Crystal, Space group, System, Functional, Result, measured
wurtzite ZnO, P63mc, at 4 GPa, PBEsol on HSE06 bands with spin–orbit coupling, orientation-averaged electron mobility at 300 K 284.8 cm2/V·s; electron mobility perpendicular to the c axis at 300 K 309.3 cm2/V·s; c-axis electron mobility μn (300 K) 235.9 cm2/V·s, "ZnO (hexagonal, P63mc): electron mobility = 150 cm²/(V s) (single crystal, 9.3e+16 carriers per cm³, in the basal plane, Hall mobility, hydrothermal, n-type); ZnO (wurtzite, P63mc) at ambient pressure: electron mobility = 170 cm²/(V s) (single crystal, along c, 300 K, Hall mobility); ZnO (zincite, P63mc) at ambient pressure: electron mobility = 200 cm²/(V s) (lattice mobility)"
gallium(III) phosphide (GaP), -, -, PBEsol on HSE06 bands with spin–orbit coupling, "orientation-averaged electron mobility at 300 K 278.6 cm2/V·s; average electron mobility μe parallel to the strain plane at 300 K 278.6 cm2/V·s; mobility of electrons along the normal to the strained plane at T = 300 K 278.6 cm2/V·s; hole mobility at 300 K averaged over x, y and z 239.6 cm2/V·s; hole mobility at 300 K averaged over directions in the strained plane 239.6 cm2/V·s; μh,⊥ (⊥ to strained plane, T = 300 K) 239.6 cm2/V·s", "electron mobility = 200 cm²/(V s) (zincblende, 300 K), hole mobility = 150 cm²/(V s) (298 K)"
wurtzite ZnS, P63mc, at 16 GPa, PBEsol on HSE06 bands with spin–orbit coupling, "orientation-averaged electron mobility at 300 K 292.1 cm2/V·s; c-axis electron mobility μn (300 K) 300.0 cm2/V·s; hole mobility at 300 K averaged over x, y and z 71.22 cm2/V·s; hole drift mobility μp (⊥ c, T = 300 K) 82.45 cm2/V·s; mobility of holes in the c direction at 300 K 48.77 cm2/V·s", "ZnS (cubic, F-43m) at ambient pressure: hole mobility = 0.001 m²/(V s) (298 K); ZnS (phase not stated) at ambient pressure: electron mobility = 165 cm²/(V s) (300 K, drift mobility), hole mobility = 10 cm²/(V s) (300 K, high-purity); ZnS (wurtzite, P63mc) at ambient pressure: electron mobility = 165 cm²/(V s) (along c, drift mobility); ZnS (β, zincblende, F-43m) at ambient pressure: hole mobility = 10 cm²/(V s)"
rock-salt magnesium selenide, -, +3% uniaxial strain along [110], PBEsol on HSE06 bands with spin–orbit coupling, "orientation-averaged electron mobility at 300 K 132.4 cm2/V·s; electron mobility parallel to the applied stress at 300 K 164.7 cm2/V·s; μn (⊥ stress, avg., 300 K) 116.3 cm2/V·s; hole mobility at 300 K averaged over x, y and z 40.72 cm2/V·s; hole mobility parallel to the applied stress at 300 K 11.10 cm2/V·s; average hole mobility perpendicular to the stress at 300 K 55.53 cm2/V·s", -
zinc-blende boron phosphide, -, -1% uniaxial strain along [111], PBEsol on HSE06 bands with spin–orbit coupling, "orientation-averaged electron mobility at 300 K 1233 cm2/V·s; electron mobility parallel to the applied stress at 300 K 1107 cm2/V·s; μn (⊥ stress, avg., 300 K) 1297 cm2/V·s; hole mobility at 300 K averaged over x, y and z 2223 cm2/V·s; hole mobility parallel to the applied stress at 300 K 4814 cm2/V·s; average hole mobility perpendicular to the stress at 300 K 927.9 cm2/V·s", "BP (F-43m): hole mobility = 500 cm²/(V s) (1e+18 carriers per cm³, 295 K); unstrained BP (zincblende, F-43m): electron mobility = 40 cm²/(V s) (300 K, approximate)"
gallium antimonide (GaSb), -, at 8 GPa, PBEsol on HSE06 bands with spin–orbit coupling, "orientation-averaged electron mobility at 300 K 413.6 cm2/V·s; hole mobility at 300 K averaged over x, y and z 1457 cm2/V·s", "GaSb (F-43m) at ambient pressure: electron mobility = 0.5 m²/(V s) (300 K, pure); GaSb (zincblende, F-43m) at ambient pressure: hole mobility = 680 cm²/(V s) (300 K, drift mobility)"
GaAl3N4, "I-42m, no. 121", -4.5% biaxial strain in the (100) plane, PBEsol on HSE06 bands with spin–orbit coupling, "orientation-averaged electron mobility at 300 K 443.6 cm2/V·s; average electron mobility μe parallel to the strain plane at 300 K 423.6 cm2/V·s; mobility of electrons along the normal to the strained plane at T = 300 K 483.7 cm2/V·s; hole mobility at 300 K averaged over x, y and z 44.76 cm2/V·s; hole mobility at 300 K averaged over directions in the strained plane 53.05 cm2/V·s; μh,⊥ (⊥ to strained plane, T = 300 K) 28.17 cm2/V·s", "Al0.75Ga0.25N (alloy, P63mc): electron mobility = 24 cm²/(V s) (film, 7.3e+18 carriers per cm³, n-type, Si-doped)"
zinc(II) selenide (ZnSe), -, -2% biaxial strain in the (001) plane, PBEsol on HSE06 bands with spin–orbit coupling, "orientation-averaged electron mobility at 300 K 826.7 cm2/V·s; average electron mobility μe parallel to the strain plane at 300 K 825.0 cm2/V·s; mobility of electrons along the normal to the strained plane at T = 300 K 830.2 cm2/V·s; hole mobility at 300 K averaged over x, y and z 109.0 cm2/V·s; hole mobility at 300 K averaged over directions in the strained plane 121.7 cm2/V·s; μh,⊥ (⊥ to strained plane, T = 300 K) 83.52 cm2/V·s", "ZnSe (F-43m): hole mobility = 28 cm²/(V s) (300 K, undoped); unstrained ZnSe (F-43m): electron mobility = 0.053 m²/(V s), or 530 cm²/(V s) (300 K)"
zinc silicon nitride (ZnSiN2), "R-3m, no. 166", -2% biaxial strain in the (11-20) plane, PBEsol on HSE06 bands with spin–orbit coupling, "orientation-averaged electron mobility at 300 K 172.4 cm2/V·s; average electron mobility μe parallel to the strain plane at 300 K 164.2 cm2/V·s; mobility of electrons along the normal to the strained plane at T = 300 K 188.6 cm2/V·s; hole mobility at 300 K averaged over x, y and z 76.64 cm2/V·s; hole mobility at 300 K averaged over directions in the strained plane 89.57 cm2/V·s; μh,⊥ (⊥ to strained plane, T = 300 K) 50.77 cm2/V·s", -
2H-tin(IV) sulfide, "P-3m1, no. 164", -3% biaxial strain in the (0001) plane, PBEsol on HSE06 bands with spin–orbit coupling, "orientation-averaged electron mobility at 300 K 75.61 cm2/V·s; average electron mobility μe parallel to the strain plane at 300 K 85.01 cm2/V·s; mobility of electrons along the normal to the strained plane at T = 300 K 56.83 cm2/V·s; hole mobility at 300 K averaged over x, y and z 36.17 cm2/V·s; hole mobility at 300 K averaged over directions in the strained plane 48.55 cm2/V·s; μh,⊥ (⊥ to strained plane, T = 300 K) 11.43 cm2/V·s", unstrained SnS2 (P-3m1): electron mobility = 50 cm²/(V s) (single crystal)
silicon carbide (SiC), "P-6m2, no. 187", -0.5% biaxial strain in the (0001) plane, PBEsol on HSE06 bands with spin–orbit coupling, "orientation-averaged electron mobility at 300 K 207.5 cm2/V·s; average electron mobility μe parallel to the strain plane at 300 K 273.4 cm2/V·s; mobility of electrons along the normal to the strained plane at T = 300 K 75.82 cm2/V·s; hole mobility at 300 K averaged over x, y and z 60.73 cm2/V·s; hole mobility at 300 K averaged over directions in the strained plane 75.57 cm2/V·s; μh,⊥ (⊥ to strained plane, T = 300 K) 31.05 cm2/V·s", "SiC (4H, P63mc): hole mobility = 115 cm²/(V s) (298 K, undoped); unstrained SiC (4H, P63mc): electron mobility = 1000 cm²/(V s) (bulk mobility)"
CdZnSe2, "P-4m2, no. 115", -1% uniaxial strain along [001], PBEsol on HSE06 bands with spin–orbit coupling, "orientation-averaged electron mobility at 300 K 750.6 cm2/V·s; electron mobility parallel to the applied stress at 300 K 730.9 cm2/V·s; μn (⊥ stress, avg., 300 K) 760.5 cm2/V·s; hole mobility at 300 K averaged over x, y and z 63.48 cm2/V·s; hole mobility parallel to the applied stress at 300 K 52.01 cm2/V·s; average hole mobility perpendicular to the stress at 300 K 69.21 cm2/V·s", -